trigonal Ge2Bi2Te5, neutral Li interstitial, supercell size: 36 atoms, reference: pure elements
functional: MS2
remark: doubtful: it includes the strain energy of another functional's geometry
formation enthalpy: -1.13 eV

Ag3PTe4 (Pmn21), (100) surface, 8.7 Å film
functional: vdW-DF
remark: doubtful: it includes the strain energy of another functional's geometry
surface energy σ: 0.19 J m-2

CoAg3Cu2 (P3m1), (11-20) face, 6.8 Å thin film
functional: PET-OMat-S (machine-learned potential)
surface energy σ: 1.01 J m-2

Ta4Mn (I4/m), (110) face, 5.1 Å thin film
functional: HSE06 hybrid DFT
E_vac − EF: 4.34 eV

K2HgSnSe4 (I-42m), In replacing Hg, substitution level 1/4
functional: r2SCAN meta-GGA
unit-cell edge length a: 8.114 angstrom
lattice parameter c: 7.052 angstrom
average nearest-neighbor distance at the 4-coordinate dopant site: 2.627 angstrom
relative change in volume per atom: -0.162 %

Sc5Ru4Ga (P4/mmm), Zn replacing Ga, substitution level 1/4
functional: r2SCAN+SOC
electronic DOS in a window of about ±0.4 eV centered on the Fermi energy: 0.650 states/eV per atom

Mg2HgZnSe4 (I-42m)
functional: DFT (PBEsol)
me*: 0.11 m_e

Sr2Au4CuSi3 (P-4m2), Ag substituting for Au (site 2 of 3), 1 in 12
functional: BLYP
remark: doubtful: it includes the strain energy of another functional's geometry
substitution energy E_sub: 0.43 eV

ZrPtSi (P63mc)
functional: PET-MAD-S 1.6 (machine-learned potential)
formation energy from the elements: -1.15 eV per atom

MgPtPdAu (Pmmm), neutral Au vacancy, supercell size: 32 atoms, reference: pure elements
functional: r2SCAN+SOC
formation enthalpy: 1.77 eV

TiPtCuAl (F-43m), (110) surface, 6.5 Å film
functional: HSE06 hybrid DFT
remark: doubtful: it includes the strain energy of another functional's geometry
surface energy σ: 1.88 J m-2

Mn2Co21B6 (Fm-3m)
functional: r2SCAN+rVV10
electronic DOS in a window of about ±0.4 eV centered on the Fermi energy: 0.929 states/eV per atom
spin polarization ratio near the Fermi energy: -53.58 %
maximum site-projected spin moment: 3.542 Bohr magnetons

CaRhSi (P4/nmm)
functional: HSE06 hybrid DFT
electronic DOS in a window of about ±0.4 eV centered on the Fermi energy: 0.383 states/eV per atom

tetragonal spinel NiCr2O4, Al replacing Ni, substitution level 1/4
functional: BEEF-vdW
remark: doubtful: the cells may be in different spin or electronic states, so their differences needn't come from the stated change
electronic DOS in a window of about ±0.4 eV centered on the Fermi energy: 0.464 states/eV per atom
spin polarization ratio near the Fermi energy: 53.11 %
net spin magnetic moment per cell: 20.53 Bohr magnetons
maximum site-projected spin moment: 2.780 Bohr magnetons

Co2AuCu3Sn6 (P312)
functional: rMS-RPBEl
electronic DOS in a window of about ±0.4 eV centered on the Fermi energy: 0.486 states/eV per atom

ScTi5N6 (C2/m), neutral N vacancy (site 1 of 2), 36-atom simulation cell
functional: optPBE-vdW
electronic DOS in a window of about ±0.4 eV centered on the Fermi energy: 0.412 states/eV per atom

Ga5AlSb6 (Pm), As replacing Sb (site 5 of 6), substitution level 1/12
functional: PET-MAD-S 1.6 (machine-learned potential)
substitution energy E_sub: -0.22 eV

Ga2AlAsSb2 (Pm), In substituting for Ga (site 1 of 4), 1 in 8
functional: HSE06 hybrid DFT
substitution energy E_sub: 0.39 eV

MgLaCuGa (F-43m), neutral La on the Mg site, 32-atom simulation cell
functional: r2SCAN+SOC
electronic DOS in a window of about ±0.4 eV centered on the Fermi energy: 0.445 states/eV per atom

Cd7ZnS5Se3 (P3m1), I replacing Se (site 1 of 3), substitution level 1/9
functional: HSE06 hybrid DFT
remark: doubtful: it includes the strain energy of another functional's geometry
substitution energy E_sub: 1.55 eV

ZnV2O4 (I41/amd)
functional: DFT (PBEsol)
remark: not the ground state
electronic DOS in a window of about ±0.4 eV centered on the Fermi energy: 0.651 states/eV per atom
spin polarization ratio near the Fermi energy: 71.70 %
maximum site-projected spin moment: 1.504 Bohr magnetons
experiment: ordered moment = 0.65 μB (for V, 1.8 K, neutron powder diffraction)

Co5Pt4 (I4/mmm)
functional: MACE-MPA-0 (machine-learned potential)
Voigt–Reuss–Hill shear modulus: 108.3 GPa
VRH Young's modulus: 281.4 GPa
C11: 384.3 GPa
C12: 127.3 GPa
C13: 184.2 GPa
C33: 338.2 GPa

SrInClBr2 (P21/m), (010) face, 7.1 Å thin film
functional: HSE06 hybrid DFT
E_vac − E_VBM: 6.12 eV

V2MoAu (P4/mmm), neutral vanadium on the Mo site, supercell size: 32 atoms, reference: pure elements
functional: r2SCAN meta-GGA
formation enthalpy: -0.02 eV